We ran HSE06 hybrid DFT on Cd2 O6 Sb1 Sc1 (space group R3, #146) and found that its computed E_gap is 3.33 eV.
We ran Boltzmann equation in r2SCAN on B2 Co1 O6 Rh1 (space group R-3, #148) (temperature: 300, grain: 20) and found that its r2SCAN BTE lattice thermal conductivity at 300 K, averaged over x, y and z is 59.87 W/m-K, its κ_lat along the lowest-conductivity axis (T = 300 K, BTE, r²SCAN) is 50.74 W/m-K, its ratio of largest to smallest principal lattice thermal conductivity at 300 K from the phonon Boltzmann equation at the r²SCAN level is 1.27, its r2SCAN Boltzmann-equation mean phonon linewidth relative to frequency at 300 K is 0.5 %, its relative coherence contribution to the lattice thermal conductivity at 300 K (BTE, r2SCAN) is 0.0 % and its r2SCAN κph at 300 K for a crystallite size of 20 nm is 11.6 W/m-K.
When rutile germanium dioxide is calculated with PBE0, the computed E_gap is 4.55 eV. As measured, GeO2 (P42/mnm) has a band gap of 4.68 eV (rutile, 10 K, optical absorption).
We ran r2SCAN meta-GGA on As1 Ir1 Te1 (space group Pmn2_1, #31) and found that its formation energy is -0.48 eV atom⁻¹.
We ran HSE06 hybrid DFT on rooseveltite (bismuth arsenate) and found that its computed E_gap is 4.82 eV.
When monoclinic scandium oxyfluoride (space group P2_1/c, #14) is calculated with r2SCAN meta-GGA, the energy separation to the next band at the valence band maximum is 0.00 eV, the minimum interband spacing to the next-higher band over near-edge electron states is 0.02 eV, the minimum VB1–VB2 splitting over states near the VBM is 0.00 eV, the direction-averaged effective mass of electrons or holes, whichever is heavier (r2SCAN) is 3.41 mₑ and the ⟨m*⟩(heavier carrier)/⟨m*⟩(lighter carrier) in r2SCAN is 1.89.
We ran r2SCAN meta-GGA on Li2 O2 Zn1 (space group P4_2/nmc, #137) and found that its formation energy is -1.82 eV atom⁻¹.
We ran r2SCANh on Hg1 Se2 Zn1 (space group P-4m2, #115) and found that its net magnetic moment μ is 0.00 μB/atom.